Calculated properties

* B1 KH: r2SCAN atomic volume 22.6 A^3/atom [experiment: volume 23.15 Å³/atom (diffraction)]
* MgZnSn₂O₆ (R3, #146): MACE-MPA-0+D3(BJ) (machine-learned potential) bulk elastic modulus 159 GPa
* NaAgLu2O4 (I-4m2): MACE-MPA-0 (machine-learned potential) atomic volume 13.5 A^3/atom
* B2 CoGa (Pm-3m), -4.5% biaxial strain in the (001) plane, other dimensions held: r2SCAN (remark: doubtful: differences from other cells or methods may come from unequal k-meshes, smearings or other settings) min. optical phonon freq. at Γ (imag. as negative) 296.1 1/cm
* MgCd₅Se₆ (P3m1, #156): HSE06@PBE calculated smallest direct gap 1.643 eV
* Pb₂SnTiO₆ (P4/mmm, #123): PBE (remark: without LO-TO splitting) highest-frequency Γ mode without LO–TO splitting 740 1/cm
* ordered Si₂.₅Ge₀.₅C₂ (Cm, #8): PBE DOS within ~0.2 eV of E_F 0.097 states/eV per atom
* Cr₂CN (P4/mmm, #123): r2SCAN (remark: not the ground state; doubtful) formation energy -0.32 eV/atom
* MgZn₂Se₃ (P3m1, #156): LDA (VWN) calculated smallest direct gap 1.321 eV
* NbFeP (F4̄3m, #216): BLYP directional harmonic mean hole mass ⟨1/m_h*⟩⁻¹ 0.940 mₑ, Hill shear modulus 91.59 GPa, Young's modulus E in the Hill approximation 235.5 GPa, elastic stiffness constant C11 304.7 GPa, elastic stiffness constant C12 122.6 GPa
* AuInS₂, two-dimensional crystal, at the lattice parameters of AuInSe₂: PW91 (remark: doubtful) WF 4.85 eV
* V₂H (I4₁/amd, #141): PET-MAD-S 1.6 (machine-learned potential) atomic volume 9.5 A^3/atom
* Cd2TeSe, sheet: PBE DOS within ~0.2 eV of E_F 0.230 states/eV per atom
* MgO: PBEsol static k value 10.4 [experiment: static permittivity 9.8 (at 10 GHz)]
* Pt: AM05 atomic volume 14.9 A^3/atom [experiment: volume 15.09 Å³/atom (diffraction)]
* PtPb4 (Ccce): optB88-vdW DOS within ~0.2 eV of E_F 0.413 states/eV per atom
* TaWS3Te (P3m1): PBE+D3(BJ) lattice parameter a 3.313 Å, length of lattice vector c 12.35 Å, calculated density 8.328 g/cm^3, avg. NN distance r_NN 2.492 Å
* HgMg₃S₂Se₂ (P3m1, #156), -3% isotropic strain within the (112̄0) plane: PBEsol atomic volume 24.4 A^3/atom
* Nd₂O₂Se (P3̄m1, #164): r2SCAN+D3(BJ) net magnetization 1.20 Bohr magnetons per atom
* TiNiSi₄ (P4/mmm, #123): PBEsol min. optical phonon freq. at Γ (imag. as negative) 214.4 1/cm
* ZrFe₆Ge₆ (P6/mmm, #191), -1.2% isotropic strain within the (112̄0) plane: r2SCAN net magnetization 1.09 Bohr magnetons per atom
* TiCr₃O₆ (R3, #146), sheared by +1.5% between the [11̄00] and [0001] axes: PBE DOS within ~0.2 eV of E_F 0.408 states/eV per atom, electron spin polarization in an energy window around E_F -97.10 %, largest local magnetic moment (spin contribution) 2.362 μ_B, energy relative to the unstrained structure 0.656 meV atom⁻¹, stress in shear 1.484 GPa
* Hf₂ZrGeO₈ (Cm, #8): LDA atomic volume 10.3 A^3/atom
* ReMoS₄, two-dimensional crystal: PBE EA 4.34 eV
* AlPO4 (I-4): r2SCAN+D4 average high-frequency dielectric constant 2.093, direction-averaged n(0) 1.447, extraordinary minus ordinary refractive index 0.003 [experiment: AlPO4 (P3221): electronic permittivity 2.35 (along c, optical value quoted from Weber's handbook); AlPO4 (berlinite, P3121): refractive index 1.524 (at 589 nm)]
* MnGa₂PbO₆ (P6̄m2, #187): PBEsol formation energy -1.27 eV/atom
* wurtzite CdTe, at 0.5 GPa: PBE (remark: without LO-TO splitting) highest-frequency Γ mode without LO–TO splitting 138 1/cm [experiment: CdTe (F-43m) at ambient pressure: highest zone-centre phonon 141 cm⁻¹ (Raman scattering)]
* In₂VPO₈ (Amm2, #38), +2.4% isotropic strain within the (001) plane: r2SCAN average electron effective mass 0.61 mₑ
* ordered PbGe₂.₅Si₂.₅ (P3m1, #156): PET-OMat-S (machine-learned potential) min. optical phonon freq. at Γ (imag. as negative) 25.76 1/cm
* wurtzite ZnS, wurtzite input cell: PBEsol total energy with respect to the P63mc structure (form 1) 1.87 meV atom⁻¹
* GaSb, uniaxial strain ε = +2% along [111]: PBE lattice parameter a 6.238 Å, calculated density 5.243 g/cm^3, avg. NN distance r_NN 2.694 Å, shortest Sb nearest-neighbour distance 2.694 Å, first-shell Sb bond distance (max.) 2.721 Å, mean strain normal to the load axis -0.356 % [experiment: unstrained GaSb (cubic, F-43m): a = 6.09 Å (single crystal); unstrained GaSb (zincblende, F-43m): density 5.6 g/cm³ (300 K)]
* cubic BaZrO3 (Pm-3m), +1.5% biaxial strain in the (001) plane: PBEsol energy relative to the unstrained structure 6.889 meV atom⁻¹, average in-plane stress (tensile positive) 5.020 GPa